Compound; Symmetry; System; Functional; Remark; Result; measured
Ti₂BeB₃; P6/mmm; -; DFT (r2SCAN); -; ΔHf -0.86 eV/atom; -
NaAlBiSb₃; Pnma; temperature: 300; Boltzmann equation in PET-MAD, on a structure that the potential relaxed and DFT didn't; -; "mean lattice thermal conductivity κL at 300 K (BTE, machine learning potential) 0.54 W/m·K; phonon thermal conductivity in the direction of highest conductivity at 300 K from Boltzmann transport calculations with an ML potential 0.96 W/m·K; Boltzmann-transport lattice thermal conductivity κl along the poorest-conducting direction at 300 K from a machine-learned force field 0.30 W/m·K; ratio of largest to smallest principal lattice thermal conductivity at 300 K from the phonon Boltzmann equation with a machine-learnt potential 3.24; average lattice thermal conductivity without isotope scattering at 300 K from the Boltzmann transport equation with a machine-learned interatomic potential 0.54 W/m·K; MLIP-predicted mean relative line width of the phonon modes at 300 K from the Peierls-Boltzmann equation 5.01 %"; -
GeTe₃; P3m1; -; DFT (r2SCAN); -; "mass per unit volume 6.09 g/cm³; E_compound − E_competing phases 55 meV atom⁻¹; density of states at the Fermi level 0.08 per eV per atom"; -
Ta₃V₅O₂₀; P4; -; r2SCAN+U; -; "mass per unit volume 5.22 g/cm³; E_compound − E_competing phases 35 meV atom⁻¹"; -
NiAs₂O₆; P-31m; -; r2SCAN+U+rVV10; -; magnetization M 0.00 μB per atom; -
Ba₂Sr₄Er₃Nb₃O₁₈; P-3; no spin; r2SCAN+rVV10; -; average volume per atom 14.2 A^3/atom; -
AgGa₃As₂S₂; Pmc2₁; bands: hse06, direction: fastest, kelvin: 300, field: 100, length: 50; ensemble Monte Carlo (on r2SCAN's valleys corrected by HSE06); -; "electron vd,max 1.93 10⁷ cm/s; E-field to attain 90% of max. electron velocity 12 kV/cm; electric field at peak electron drift velocity 17 kV/cm; relative decrease in electron velocity between the peak-velocity field and twice that field 28 %; v_drift (electrons, F = 100 kV/cm) 0.99 10⁷ cm/s; average electron energy at 100 kV/cm 0.723 eV"; -
gallium(III) arsenate; Cmmm; temperature: 300, grain: 20; Boltzmann equation in r2SCAN; -; "average κL at 300 K (BTE, r2SCAN) 30.90 W/m·K; lowest principal lattice thermal conductivity at 300 K from the phonon Boltzmann equation with r2SCAN force constants 13.15 W/m·K; r2SCAN Boltzmann-transport lattice thermal conductivity anisotropy (highest/lowest direction) at 300 K 3.13; mean relative spectral width of the phonon modes at 300 K from Boltzmann transport theory at the r²SCAN level 1.09 %; coherence fraction κC/(κP + κC) at 300 K from r2SCAN BTE calculations 0.89 %; direction-averaged κL (r2SCAN, 300 K, 20 nm grains) 10.5 W/m·K"; -
Ba6Gd2Te3O18; P-3; -; DFT (r2SCAN); -; average volume per atom 15.7 A^3/atom; -
Na₁₂MgZn₁₂In₄Ge₁₆; I-43m; (310) face; DFT (r2SCAN); perhaps lowered by a distortion; specific surface energy 0.34 J m-2; -
ordered Sn₀.₅Ge₀.₅O₂; I4₁/a; -; DFT (r2SCAN); -; "shear elastic modulus 61 GPa; modulus of elasticity 166 GPa"; -
Mg₅Al₆O₁₄; P-1; -; DD-RSH-CAM; -; calculated VBM–CBM gap 8.98 eV; -
HfZr3N4; P-3m1; (10-12) surface; DFT (r2SCAN); -; specific surface energy 2.10 J m-2; -
V₃GeC₂; P6₃/mmc; -; DFT (r2SCAN); -; magnetization M 0.00 μB per atom; -
Fe₅B₂Bi; I4/mcm; -; DFT (r2SCAN); -; average volume per atom 12.4 A^3/atom; -
NaAg3Bi2Ni4V6O24; C2/c; temperature: 200; Boltzmann equation in r2SCAN+U; without scattering by spins; "Tr(κph)/3 at 200 K from the phonon Boltzmann equation at the r2SCAN+U level 1.16 W/m·K; smallest principal value of the lattice thermal conductivity tensor at 200 K from the Boltzmann transport equation with r²SCAN+U 1.13 W/m·K; r2SCAN+U Boltzmann-transport phonon thermal conductivity anisotropy factor (highest/lowest direction) at T = 200 K 1.04"; -
ordered Hg₀.₅Zn₀.₅S; I-42d; (102) face; DFT (r2SCAN); -; ionization energy 6.05 eV; -
BeHf₆I₁₂; R-3; element: Be; a learned potential, harmonic, on a structure that the potential relaxed and DFT didn't; -; "lowest Γ-point optical phonon frequency from a machine-learned potential (negative if imaginary) 46 1/cm; highest zone-centre mode wavenumber from an ML force field neglecting LO/TO splitting 672 1/cm; lowest cell-doubling zone-boundary phonon frequency (MLIP, imaginary modes shown as negative) 27 1/cm; frequency of the most unstable phonon mode with a machine-learned interatomic potential (negative, or 0 if all modes are stable) 0 1/cm; maximum phonon frequency (machine-learning potential) 673 1/cm; ⟨ωph⟩ (ML potential) 131 1/cm"; -
LiGaGe₂N₄; I-4; -; hybrid DFT (HSE06); -; average volume per atom 10.9 A^3/atom; -
ThSiH₂; P3m1; -; DFT (r2SCAN); -; "shear elastic modulus 45 GPa; modulus of elasticity 114 GPa"; -
BaOs₂Si₂; Pnma; (100) face; DFT (r2SCAN); -; vacuum work function 1.94 eV; -
MgNb₆O₁₆; P-1; temperature: 300; DFT (r2SCAN); -; "maximum directional lattice thermal conductivity at 300 K from the Boltzmann transport equation with r2SCAN 3.97 W/m·K; lattice contribution to the thermal conductivity at 300 K (directional average, single isotope per element, r2SCAN + BTE) 3.07 W/m·K; 4-phonon to total scattering rate ratio for heat-carrying modes (phonon BTE, r2SCAN, 300 K) 11.6 %; mean free path above which phonons carry half of the heat at 300 K (Boltzmann transport, r²SCAN) 11.7 nm; lattice thermal conductivity κa at 300 K from r2SCAN BTE calculations 3.04 W/m·K; lattice thermal conductivity along the b axis at 300 K (BTE, r2SCAN) 2.90 W/m·K"; -
MgSn₂Sb₃; Immm; -; DFT (r2SCAN); -; average volume per atom 28.0 A^3/atom; -
TiTa₄N₆; P6₃22; (10-12) face; DFT (r2SCAN); -; vacuum work function 3.45 eV; -
PbSn₂GeTe₄; Cm; -; r2SCAN+rVV10; -; average volume per atom 31.4 A^3/atom; -
lanthanum(II) bromide; I4/mmm; -; rev-vdW-DF2; -; average volume per atom 29.0 A^3/atom; LaBr2 (P63/mmc): volume 33.71 Å³/atom (diffraction)
Mg4Ni6Ge2AsO16; C2/m; -; r2SCAN+DMFT at 600 K with no U on the anions, paramagnetic, from the conductivity under 0.5 eV; -; DMFT plasma frequency from the optical conductivity below 0.5 eV 1.87 eV; -
CsCdGaTe3; C2/c; temperature: 300; Boltzmann equation in PET-MAD, on a structure that the potential relaxed and DFT didn't; -; "wave-like tunneling fraction of κL at 300 K from the Boltzmann transport equation with a machine learning potential 27.71 %; four-phonon scattering fraction for heat-carrying phonons at 300 K (BTE, MLIP) 12.2 %; phonon MFP at 50% of cumulative κL at 300 K from the Boltzmann transport equation with an MLIP 17.8 nm; κ_lat (a axis, 300 K, MLIP-BTE) 0.59 W/m·K; BTE-calculated LTC along the b axis at 300 K using a machine-learning force field (MLFF) 0.58 W/m·K; κL,c(300 K) from MLIP + phonon BTE 0.29 W/m·K"; -
AuVS₂; P6₃/mmc; temperature: 300; Boltzmann equation in PET-OMat, on a structure that the potential relaxed and DFT didn't; without scattering by spins; "mean lattice thermal conductivity κL at 300 K (BTE, machine learning potential) 31.78 W/m·K; phonon thermal conductivity in the direction of highest conductivity at 300 K from Boltzmann transport calculations with an ML potential 32.06 W/m·K; Boltzmann-transport lattice thermal conductivity κl along the poorest-conducting direction at 300 K from a machine-learned force field 31.65 W/m·K; ratio of largest to smallest principal lattice thermal conductivity at 300 K from the phonon Boltzmann equation with a machine-learnt potential 1.01; average lattice thermal conductivity without isotope scattering at 300 K from the Boltzmann transport equation with a machine-learned interatomic potential 31.95 W/m·K; κ_lat (a axis, 300 K, MLIP-BTE) 31.65 W/m·K"; -
BaNb2O6; Cm; -; DFT (r2SCAN); without LO-TO splitting; top zone-centre optical mode 900 1/cm; -
ordered Hg₀.₈Zn₀.₂Br₂; R-3m; wavelength: 355, thickness: 2000, diameter: 50, bias: 3, gap: HSE06, bands: semilocal; a photodiode's simulation (drift-diffusion, with HSE06's gap and AMSET on r2SCAN's bands); -; "bandwidth (BW) as a photodiode 1.55 GHz; quantum efficiency η at λ = 355 nm 100 %; bandwidth × quantum efficiency 1.55 GHz; saturation current density J_sat 127.2 A/cm²"; -
Bi2TeS2; Pnma; -; r2SCAN with the gap of HSE06, with independent particles; -; "film extinction coefficient at 365 nm 2.65; n_film(365 nm) 3.95"; -